DFT results

At the HSE06 level, the (100) surface of Tl2MnSiSe4 in I-42m (11.9 Å film) (remark: not the ground state) shows a maximum site-projected spin moment of 4.568 μ_B. According to r²SCAN, the (1 1 0) face of FrRbMnF<sub>6</sub> in F-43m (film 12.5 angstroms in thickness) has a maximum site-projected spin moment of 2.572 μ_B. According to vdW-DF-cx, the (1 1 0) face of In<sub>2</sub>V<sub>2</sub>O<sub>7</sub> in C2/m (film 10.3 angstroms in thickness) has a maximum site-projected spin moment of 0.000 μ_B. According to LDA, MgMn2Cl6 in C2/m (remark: not the ground state) has a maximum site-projected spin moment of 4.781 μ_B. According to r²SCAN, the (0 1 0) face of double perovskite La<sub>2</sub>CoPtO<sub>6</sub> (film 8.7 angstroms in thickness) has a maximum site-projected spin moment of 2.741 μ_B. At the B3PW91 level, a neutral antimony vacancy (next to 8 Cs and 3 Rb) in ordered Cs<sub>2</sub>Rb<sub>0.5</sub>K<sub>0.5</sub>Sb in P-6m2 (32-atom supercell) shows a maximum site-projected spin moment of 0.009 μ_B. At the r2SCAN+rVV10 level, Sc2CrSbO8 in Cmmm shows a maximum site-projected spin moment of 1.051 μ_B. According to PBEsol+SOC, CoSb2O6 in P-31m (remark: not the ground state) has a maximum site-projected spin moment of 2.623 μ_B and a maximum absolute local orbital moment of 0.168 μ_B. As measured, CoSb2O6 (P42/mnm) has an ordered moment of 3.3 μB (for Co, give or take 0.2, extrapolated to 0 K, by neutron diffraction).